DFT results

Crystal, Space group, System, Method, Remark, Result, lab value
PbYAgS2Se, Cmcm, -, PBEsol, -, electron band mass 0.46 m0, -
YSc3Ga2N6, "P2/m, No. 10", in the YSc3In2N6 lattice, HISS, -, calculated bandgap 2.08 eV, -
InAl2Bi3, "Imm2, No. 44", in the InAl2Sb3 lattice, SOGGA11-X, -, calculated smallest valence-to-conduction band gap at the same k-point 1.518 eV, -
I4BrF3, Imm2, -, HSE06+D3(BJ), -, calculated bandgap 1.81 eV, -
BaSrSe2O6, "R-3, No. 148", -, MACE-MPA-0 (machine-learned potential), -, volume 18.8 Å³ per atom, -
2H-molybdenum(IV) telluride, "P63/mmc, No. 194", uniaxial strain ε = +1% along [11-20], r2SCAN+rVV10, -, elastic strain energy 0.854 meV atom⁻¹; σ_uniaxial (tensile > 0) 1.130 GPa, -
ordered Sn0.5Ge0.5As, "Cm, No. 8", -, r2SCAN+D3(BJ), -, "directional harmonic mean hole mass ⟨1/mh*⟩⁻¹ 0.200 m0; ω_max(Γ) of the simulation cell 276.1 1/cm; energy of mixing ΔE_mix (reference states: GeAs and SnAs, both in space group C2/m) 17.10 meV atom⁻¹", -
Cs2CaCd2S4, "C2/m, No. 12", -, r2SCAN, -, electron band mass 0.31 m0, -
ZrPtGe2, "P4/nmm, No. 129", in the ZrCoGe2 lattice, r2SCAN, -, DOS near EF (about ±0.2 eV) 0.387 states/eV per atom, -
chalcopyrite ZnGeSb2, "I-42d, No. 122", -, r2SCAN+SOC, -, calculated bandgap 0.00 eV, -
Y2ScPt6Pd3, "C2/m, No. 12", -, PBEsol, -, lowest optical-branch frequency at the BZ center (negative for an imaginary mode) 76.89 1/cm, -
hcp elemental magnesium, -, "ε = -3.6% along [11-20], all other strain components zero", r2SCAN+D3(BJ), -, "DOS near EF (about ±0.2 eV) 0.346 states/eV per atom; average vF 9.300 10⁵ m/s; Drude ħω_p (rms average over x, y and z) 7.342 eV; bulk resistivity × MFP, directional mean 10.69 10⁻¹⁶ Ω m²; σ_uniaxial (tensile > 0) -3.186 GPa", -
WMo2S5Se, "P3m1, No. 156", -, PBEsol, -, calculated smallest valence-to-conduction band gap at the same k-point 1.170 eV, -
Li3Ba2SrP3, "R32, No. 155", -, TPSS, doubtful: it includes the strain energy of another functional's geometry, "energy of mixing ΔE_mix (reference states: LiSrP and LiBaP, both in space group P-6m2) 6.817 meV atom⁻¹", -
ZnHfN2, "R-3m, No. 166", -, r2SCAN, -, volume 13.7 Å³ per atom, -
Mn2CoAl, F-43m, +4.5% shear strain between [110] and [001], TASK, "doubtful: the run may have ended in a false, metastable or unconverged electronic or spin state", net magnetic moment μ 2.04 μB/atom, "unstrained Mn2CoAl (F-43m): saturation moment per atom 0.5 μB (polycrystal, 5 K, SQUID magnetometry)"
K3Na6As2P, "Immm, No. 71", -, PBEsol, -, calculated bandgap 0.67 eV, -
Fe4Ag5, "I4/mmm, No. 139", in the Fe4Pt5 lattice, r2SCAN, -, DOS near EF (about ±0.2 eV) 0.400 states/eV per atom; spin polarization around the Fermi energy -37.94 %; largest atomic spin magnetic moment 2.884 Bohr magnetons, -
Ag3AuSe2, "R32, No. 155", uniaxial strain ε = +1% along [11-20], r2SCAN, -, volume 22.3 Å³ per atom, unstrained Ag3AuSe2 (I4132): volume 20.62 Å³/atom (diffraction)
BaTa2O6, P-31m, +1.5% biaxial strain in the (11-20) plane, r2SCAN, -, lowest optical-branch frequency at the BZ center (negative for an imaginary mode) 16.87 1/cm; average high-frequency dielectric constant 3.667; direction-averaged n(0) 1.915, -
RbIF2, C2/m, -, AFQMC, -, E_coh 2.929 eV per atom, -
Ca2Zn3, "P-3m1, No. 164", -, HSEsol+SOC, -, DOS near EF (about ±0.2 eV) 0.466 states/eV per atom, -
TiRhPtAl, "I-4m2, No. 119", -, r2SCAN-L, -, average vF 2.883 10⁵ m/s, -
AlSiCN, "P3m1, No. 156", -3% isotropic strain within the (11-20) plane, PBEsol+D3(BJ), -, volume 9.9 Å³ per atom, -